Calculated properties

[LDA] Br1 H1 I1 Y1 (#186): hole effective mass (harmonic mean over directions) = 0.916 mₑ, shear modulus (VRH average) = 20.97 GPa, VRH Young's modulus = 52.17 GPa, C11 = 107.0 GPa, C12 = 24.37 GPa
[PBEsol] A15 Ta3Au: VRH Poisson's ratio = 0.347, longitudinal wave velocity of the polycrystalline aggregate = 4.260 km s⁻¹, transverse acoustic velocity vT in polycrystalline form = 2.064 km s⁻¹, θD from elastic constants = 266.8 K
[optPBE-vdW] ferroelectric lithium tantalate: mean atomic volume = 10.8 Å³/atom [experimental value: volume = 10.57 Å³/atom (293 K, diffraction)]
[r2SCAN+rVV10+SOC] AgRhSnS4 (Imma): computed E_gap = 0.87 eV
[HSE06+D3] Se1 Te2 (#1), (001)-plane biaxial strain: -1% (remark: without LO-TO splitting): ω_max(Γ) = 196 1/cm
[PET-OMAD-S (machine-learned potential)] CaPtP (P63/mmc): B0 = 95 GPa
[r2SCAN] Al3 Ni1 Pt2 (#160): DOS near EF (about ±0.2 eV) = 0.453 states/eV per atom
[r2SCAN] TaNb2C (P63/mmc): computed E_gap = 0.00 eV
[PBEsol] Ba1 Cd3 Pt1 (#107): formation energy per atom = -0.39 eV/atom
[MS0] Ge1 Hf2 (#140), uniaxial strain ε = +3% along [100]: strain-induced change in total energy = 11.24 meV atom⁻¹, stress along the uniaxial loading direction (positive for tension) = 6.258 GPa
[r2SCANh] Ge3 O8 Si1 (#12): computed E_gap = 4.19 eV
[r2SCAN] Au1 Br3 I1 K5 (#8): static dielectric constant ε0 = 5.2
[PBEsol+D3] Cs1 K1 Te1 (#216): average electron effective mass = 0.27 mₑ
[GFN1-xTB (tight binding)] Al3 As3 Ga1 P1 (#160): mean atomic volume = 22.0 Å³/atom
[TM] Cd2SeTe (I-42d): computed E_gap = 0.84 eV
[PBEsol] As1 Cu1 O4 Pb1 (#2), (001)-plane biaxial strain: +1.5% (remark: without LO-TO splitting): ω_max(Γ) = 778 1/cm
[HSE06] Ge3 Ni4 Sn5 (#215): computed E_gap = 0.00 eV
[r2SCAN] Ag2 F8 La1 Sc1 (#139): average electron effective mass = 0.61 mₑ
[PBEsol] LaGa (P21/m): a-axis length = 4.460 Å, cell parameter along the b axis = 4.171 Å, lattice constant c = 6.112 Å, density = 6.531 g/cm³, average distance from each atom to its closest neighbor = 2.877 Å, mean nearest-neighbour (NN) distance of gallium for a coordination number of 2 = 2.575 Å
[PET-OMAD-S (machine-learned potential)] Ag2 Ca1 Ga3 (#191): formation energy per atom = -0.29 eV/atom
[GFN1-xTB (tight binding)] 1T-TiS2 (P-3m1), +3.6% shear strain between [1-100] and [11-20]: lowest q = 0 optical phonon frequency ν_opt (minus sign if imaginary) = 216.7 1/cm
[WC] Ca2 O4 Pd1 (#65) (remark: without LO-TO splitting): ω_max(Γ) = 529 1/cm
[LDA] fluorite-type stannic oxide (remark: doubtful: it includes the strain energy of another functional's geometry): relative energy vs. the Pnma polymorph = 85.93 meV atom⁻¹
[SevenNet-l3i5 (machine-learned potential)] PdAgCu (P3m1): lowest q = 0 optical phonon frequency ν_opt (minus sign if imaginary) = 64.84 1/cm
[OFR2] LiNi4Sb (F-43m) (remark: doubtful: it includes the strain energy of another functional's geometry): formation energy per atom = -0.08 eV/atom
[PBEsol] In1 Sn1 (#123), under 2 GPa: a-axis length = 3.147 Å, lattice constant c = 5.082 Å, density = 7.702 g/cm³, average distance from each atom to its closest neighbor = 3.147 Å, minimum first-shell coordination distance d_min of Sn = 3.147 Å, distance from Sn to its farthest first-shell neighbor = 3.378 Å
[HSE06] Nb1 Rh1 (#221): DOS near EF (about ±0.2 eV) = 1.311 states/eV per atom, avg. Fermi velocity vF = 5.021 10⁵ m/s
[PET-OMat-S+D3(BJ) (machine-learned potential)] Cu1 Sc1 Se3 Zn1 (#8), lattice fixed to that of CuZnGaSe3 (remark: without LO-TO splitting): ω_max(Γ) = 318 1/cm
[rev-vdW-DF2] Ti2TaRh (P4/mmm): formation energy per atom = -0.44 eV/atom
[PBEsol] Sc1 Se2 Zn1 (#123): electrical resistivity at 300 K = 26.2 uOhm cm
[MACE-MPA-0 (machine-learned potential)] O1 Si1 Ti2 (#160) (remark: doubtful: it relaxed to a cell whose proportions differ from the given one's by over 8%): lowest q = 0 optical phonon frequency ν_opt (minus sign if imaginary) = 141.2 1/cm
[PBEsol] Cd1 Hg1 Te3 Zn1 (#8) (remark: without LO-TO splitting): ω_max(Γ) = 176 1/cm